DFT results

| Crystal | Symmetry | Case | Theory | Remark | Result | expt. |
|---|---|---|---|---|---|---|
| TlAlF4 | P4/mmm | - | RPA@r²SCAN | - | formation energy per atom -3.22 eV atom⁻¹ | - |
| ReSeTe | #6 | - | HSE06+D3(BJ) | - | bulk modulus 61 GPa | - |
| CuIn$_{4}$Sb$_{4}$S | #160 | same cell size and shape as CdIn$_{4}$Sb$_{4}$S | PET-OMat-S (machine-learned potential) | - | wavenumber of the lowest-lying optical phonon at the Brillouin zone centre (negative if imaginary) -113.3 cm⁻¹ | - |
| CuPt4Al5 | P4/m | - | PET-MAD-S 1.6 (machine-learned potential) | doubtful: it relaxed to a cell whose proportions differ from the given one's by over 8% | wavenumber of the lowest-lying optical phonon at the Brillouin zone centre (negative if imaginary) 59.84 cm⁻¹ | - |
| CsZnInBr$_{2}$Cl$_{4}$ | #5 | - | PBEsol | - | Hill shear modulus 5.94 GPa; VRH Young's modulus 15.95 GPa; frequency of the highest optical mode at Γ in the computed cell 265.7 cm⁻¹; energy of mixing ΔE$_{mix}$ (reference states: CsZnInCl$_{6}$ and CsZnInBr$_{6}$, both in space group P312) -0.855 meV atom⁻¹; isotropic Poisson ratio (VRH) 0.343; polycrystalline longitudinal sound velocity 2.668 km s⁻¹ | - |
| ZrP2O6F2 | P-3m1 | - | M06 | - | calculated band gap 6.94 eV | - |
| wurtzite-stannite Cu$_{2}$CdSiSe$_{4}$ | - | +3% uniaxial deformation along [010], cell otherwise fixed | HSE06 | - | calculated band gap 1.51 eV | - |
| TiMo$_{2}$SiC$_{2}$ | #194 | - | PET-OMAD-S (machine-learned potential) | - | bulk modulus 235 GPa | - |
| La$_{2}$Co$_{2}$NiPtAs$_{4}$ | #21 | - | r2SCAN | - | total magnetic moment per atom 0.35 μB per atom | - |
| TaNbZn2 | P4/mmm | - | r2SCAN | - | formation energy per atom -0.07 eV atom⁻¹ | - |
| stannic selenide | #140 | - | HSE06 | - | calculated band gap 0.00 eV | SnSe2 (P-3m1): band gap 1.23 eV (piezoreflectance and absorption) |
| Cs$_{2}$ZrBr$_{5}$I | #107 | - | r²SCAN+rVV10 | doubtful | CBM effective mass 1.62 m_0 | - |
| intermetallic WCo$_{5}$ | #189 | - | PET-OMat-S (machine-learned potential) | - | formation energy per atom 0.02 eV atom⁻¹ | - |
| TaZn2Al | P4/mmm | - | r²SCAN+SOC | doubtful | average v$_{F}$ 7.399 10⁵ m/s | - |
| stannite copper cadmium tin selenide | #121 | - | CHGNet 0.3.0 (machine-learned potential) | - | wavenumber of the lowest-lying optical phonon at the Brillouin zone centre (negative if imaginary) 23.78 cm⁻¹ | - |
| IrWO5 | Amm2 | - | r2SCAN | without LO-TO splitting | ω$_{max}$(Γ) 946 cm⁻¹ | - |
| V$_{2}$CGa | #166 | - | SevenNet-0 (machine-learned potential) | - | bulk modulus 167 GPa | - |
| HfZr2S2Se2Te2 | Cm | - | rVV10 | - | density of states within about 0.4 eV of the Fermi energy 0.228 states/eV per atom; Hill shear modulus 19.60 GPa; VRH Young's modulus 48.33 GPa; frequency of the highest optical mode at Γ in the computed cell 301.9 cm⁻¹; energy of mixing ΔE$_{mix}$ (reference states: Hf$_{3}$S$_{2}$Se$_{2}$Te$_{2}$ and Zr$_{3}$S$_{2}$Se$_{2}$Te$_{2}$, both in space group C2/m) -3.371 meV atom⁻¹; isotropic Poisson ratio (VRH) 0.233 | - |
| NbNi2Zn | P4/mmm | - | PBEsol | - | density of states within about 0.2 eV of the Fermi energy 0.571 states/eV per atom; average v$_{F}$ 4.186 10⁵ m/s; Hill shear modulus 75.92 GPa; VRH Young's modulus 200.8 GPa; elastic stiffness constant C$_{11}$ 272.5 GPa; elastic stiffness constant C$_{12}$ 132.3 GPa | - |
| rubidium chloride | #194 | - | HSE06 | - | frequency of the highest optical mode at Γ in the computed cell 143.2 cm⁻¹ | - |
| Sr3Sc4O9 | R3 | - | HSE06 | - | calculated smallest valence-to-conduction band gap at the same k-point 5.120 eV | - |
| intermetallic TiMoNiAu | #99 | - | LDA | - | formation energy per atom -0.16 eV atom⁻¹ | - |
| SiSeS | #24 | - | LAK | doubtful: it includes the strain energy of another functional's geometry | energy of mixing ΔE$_{mix}$ (reference states: SiS$_{2}$ and SiSe$_{2}$, both in space group I$\bar{4}$2d) 8.514 meV atom⁻¹ | - |
| KIF | #139 | - | r2SCAN | - | formation energy per atom -1.97 eV atom⁻¹ | - |
| hafnium ruthenium carbide HfRuC | #189 | - | PBEsol | - | elastic stiffness constant C$_{33}$ 451.6 GPa; elastic stiffness constant C$_{44}$ 158.6 GPa; isotropic Poisson ratio (VRH) 0.277; polycrystalline longitudinal sound velocity 5.966 km s⁻¹; transverse elastic wave velocity in the polycrystal 3.315 km s⁻¹; θ$_{D}$^el 477.9 K | - |
| zirconium nitride bromide | #59 | - | r²SCAN+D3(BJ) | - | wavenumber of the lowest-lying optical phonon at the Brillouin zone centre (negative if imaginary) 57.66 cm⁻¹; directionally averaged lattice thermal conductivity κ$_{L}$ at 300 K 8.573 W m⁻¹ K⁻¹; average lattice thermal conductivity of the isotopically pure crystal at 300 K 8.699 W m⁻¹ K⁻¹ | - |
| InGa3As2Sb2 | Amm2 | - | PBEsol | - | wavenumber of the lowest-lying optical phonon at the Brillouin zone centre (negative if imaginary) 39.08 cm⁻¹ | - |
| cadmium(II) selenide | #154 | same cell size and shape as HgSe | rVV10 | - | calculated band gap 0.00 eV | unstrained CdSe (phase not stated): band gap 1.8 eV (300 K, direct; wurtzite or zinc blende not distinguished) |
| intermetallic NiSn$_{2}$ | #140 | - | PET-OMat-S (machine-learned potential) | - | volume per atom 19.4 Å3/atom | - |
| Sr$_{2}$SeS$_{5}$ | #1 | - | PBEsol | - | volume per atom 24.3 Å3/atom | - |
| Sc$_{2}$H$_{2}$FBr$_{3}$ | #156 | - | HISS | - | calculated smallest valence-to-conduction band gap at the same k-point 4.548 eV | - |
| intermetallic HfAuZn$_{2}$ | #225 | - | HSEsol+SOC | - | density of states within about 0.2 eV of the Fermi energy 0.455 states/eV per atom; average v$_{F}$ 5.196 10⁵ m/s | - |